Simulation summary

PBE+D3(BJ) run on AlInO3 (R3c), (11-20) surface, 10.4 Å film finished: electron affinity = 5.03 eV
PBE+D3(BJ) run on rock-salt magnesium oxide, (110) facet, 16.4-Å-thick slab finished: electron affinity = 2.64 eV; vs lab value: MgO (Fm-3m): electron affinity 1 eV
HSE06@PBE run on PbS2Sn (Amm2), (010) facet, 8.1-Å-thick slab finished: electron affinity = 3.85 eV
PBE0@PBE run on NaTaO3 (sodium tantalate) (R3c), (11-20) facet, 5.5-Å-thick slab finished: electron affinity = 0.97 eV
DFT (PBE) run on WMoO6 (Pmc21), sheet, 1 layer (remark: doubtful) finished: electron affinity = 7.67 eV
PBEsol+D3(BJ) run on AlIn2Sb3 (I-4m2), (100) facet, 6.8-Å-thick slab finished: electron affinity = 4.45 eV
rVV10 run on HfTiO4 (hafnium titanate) (P2_12_12), (010) facet, 10.1-Å-thick slab finished: electron affinity = 4.09 eV
DFT (r2SCAN) run on Cs2O (cesium oxide) (R-3m), (11-20) facet, 6.4-Å-thick slab finished: electron affinity = 1.29 eV; vs lab value: Cs2O (R-3m): electron affinity 0.6 eV (approximate)
DFT (PBE) run on 4H-zinc sulfide (P6_3mc), (11-20) facet, 3.8-Å-thick slab finished: electron affinity = 3.21 eV; vs lab value: ZnS (phase not stated): electron affinity 3.8 eV
DFT (PBE) run on CaClF (P6_3/mmc), (11-20) facet, 9.8-Å-thick slab finished: electron affinity = 1.61 eV
HSE06@PBE run on Ge3Si (P6_3mc), (10-10) facet, 7.0 Å film with H-terminated surfaces finished: electron affinity = 3.28 eV
DFT (PBEsol) run on 2H-GeSi, (10-10) facet, 13.6 Å film with H-terminated surfaces finished: electron affinity = 3.69 eV
DFT (r2SCAN) run on rock-salt ScN (Fm-3m), (001) surface, 6.8 Å film finished: electron affinity = 3.10 eV
hybrid DFT (HSE06) run on C (Fd-3m), (111) surface, 16.5 Å film, hydrogen-capped finished: electron affinity = 0.84 eV
HSE06@PBE run on Ge3SSeTe (Cm), (010) surface, 8.0 Å film finished: electron affinity = 4.03 eV
WC run on Sn2SiGe (Imm2), (110) surface, 12.4 Å film, hydrogen-capped finished: electron affinity = 3.96 eV
rVV10 run on GaInS2 (P6_3mc), sheet, 4 monolayers (remark: doubtful) finished: electron affinity = 5.74 eV
r²SCAN+rVV10 run on BaAg2SnS4 (I222), (010) surface, 7.1 Å film finished: electron affinity = 3.94 eV
HSE06@PBE run on m-lithium zirconate, (010) facet, 4.5-Å-thick slab finished: electron affinity = 2.22 eV
vdW-DF-C09 run on BP (boron phosphide) (P6_3/mmc), sheet, 3 monolayers finished: electron affinity = 5.30 eV
DFT (r2SCAN) run on GaInN2 (Cm), (010) facet, 5.1-Å-thick slab finished: electron affinity = 4.69 eV
DFT-LDA run on 3C-SiC (F-43m), (110) surface, 4.6 Å film, hydrogen-capped finished: electron affinity = 2.85 eV
PW91 run on As2BeGe (R3m), (11-20) facet, 7.6-Å-thick slab finished: electron affinity = 4.75 eV
PBE+D3(BJ) run on CdPbTe2 (R3m), sheet, 1 layer thick (remark: doubtful) finished: electron affinity = 4.58 eV
DFT (PBEsol) run on greenockite (cadmium sulfide), (10-10) facet, 3.6-Å-thick slab finished: electron affinity = 3.77 eV; vs lab value: CdS (P63mc): electron affinity 4.5 eV
PBE+D3(BJ) run on FLaTe (P4/nmm), (100) facet, 8.5-Å-thick slab finished: electron affinity = 3.39 eV
PW91 run on Hf2Pt2Se7S, sheet (remark: doubtful) finished: electron affinity = 4.75 eV
HSE06@PBE run on In4Se3S (Cm), sheet, 2 layers (remark: doubtful) finished: electron affinity = 4.32 eV
HSE06@PBE run on MoSeTe (P3m1), sheet, 2 layers (remark: doubtful) finished: electron affinity = 4.40 eV
LAK run on NNbO (I4_1md), (110) facet, 5.6-Å-thick slab finished: electron affinity = 4.35 eV
DFT (PBE) run on beta-gallium oxide (C2/m), (100) facet, 17.9-Å-thick slab finished: electron affinity = 4.83 eV; vs lab value: electron affinity 4 eV (single crystal, (100) face, photoemission spectroscopy)
DFT-LDA run on MgO2Zn (P4/mmm), (110) facet, 10.5-Å-thick slab finished: electron affinity = 3.35 eV